Q: What does Stillinger-Weber (force field) give for Cd3HgZnTe5 in Cm?
A: The atomic volume is 33 Å^3/atom.

Task: estimate the DFT (PBEsol) result for the Fe-Co-Ni compound Fe₂CoNi in P2/m.
Answer: atomic volume 11 Å^3/atom

Task: estimate the vdW-DF-cx result for ordered MgS₀.₂₅Se₀.₇₅ in Pm (-1.2% uniaxial strain along [001]).
Answer: atomic volume 26 Å^3/atom

Experiment gives ZnSe (F-43m) a volume of 22.55 Å³/atom (diffraction).
Q: What does r2SCAN meta-GGA give for zinc-blende ZnSe in F-43m?
A: The atomic volume is 23 Å^3/atom.

Q: What does r2SCAN meta-GGA give for titanium germanide (TiGe) in P6₃/mmc?
A: The atomic volume is 18 Å^3/atom.

As measured, unstrained InSb (F-43m) has a volume of 34.12 Å³/atom (diffraction).
Q: What does DFT (PBE) give for indium(III) antimonide (InSb) (+1% uniaxial strain along [110])?
A: The atomic volume is 37 Å^3/atom.

Task: estimate the SevenNet-0 (machine-learned potential) result for iridium platinum nickel silicide (Ir₂PtNiSi₄) in Pm (-3% biaxial strain in the (100) plane).
Answer: atomic volume 14 Å^3/atom

Q: What does DFT (PBEsol) give for Li2FeNi3O8 in R-3m (+3% uniaxial strain along [0001]) (remark: doubtful)?
A: The atomic volume is 9 Å^3/atom.

In the lab, unstrained NiSi (Pnma) shows a volume of 12.10 Å³/atom (diffraction).
Q: What does DFT (PBEsol) give for MnP-type nickel monosilicide in Pnma (-1.6% biaxial strain in the (010) plane)?
A: The atomic volume is 12 Å^3/atom.

Q: What does r2SCAN meta-GGA give for potassium indium hafnium oxide (KInHf₂O₆) in P4/mmm (at 5 GPa)?
A: The atomic volume is 13 Å^3/atom.

Task: estimate the PET-OMat-S (machine-learned potential) result for As₂NbP₂W in Cm (+3% uniaxial strain along [001]).
Answer: atomic volume 17 Å^3/atom

Experiment gives TaGa3 (I4/mmm) at ambient pressure a volume of 16.05 Å³/atom (diffraction).
Q: What does DFT (PBE) give for the Ta-Ga compound TaGa₃ in I4/mmm (at 9 GPa)?
A: The atomic volume is 15 Å^3/atom.